DFT results

When Na3CuO2 (space group R-3c) is calculated with DFT-PBE, the unit-cell parameter a is 6.783 angstrom and the lattice parameter c is 13.72 angstrom.
When the point defect P_C (next to 2 Hf and 4 Ta) in HfTa₃C₄ (space group Pm3̄m) (1 in 16) is calculated with DFT-r2SCAN, the unit-cell parameter a is 4.546 angstrom, the avg. dopant–NN distance (6 neighbors) is 2.424 angstrom and the atomic volume change ΔΩ/Ω0 is 2.853 %.
When W₂MoS₅Se (space group Cm) is calculated with r2SCAN+D3(BJ), the unit-cell parameter a is 12.63 angstrom, the b-axis length is 3.192 angstrom, the lattice parameter c is 9.672 angstrom, the density is 7.058 g/cc, the average nearest-neighbor distance ⟨dNN⟩ is 2.413 angstrom and the angle β between the conventional lattice vectors a and c is 122.0 degrees.
Experiment gives ThIr3B2 (P6/mmm) a = 5.449, c = 3.23 Å (diffraction). When ThIr₃B₂ (space group P6/mmm) is calculated with DFT-r2SCAN (remark: doubtful: the k-mesh, or the interpolation on it, may be too coarse), the unit-cell parameter a is 5.475 angstrom and the lattice parameter c is 3.218 angstrom.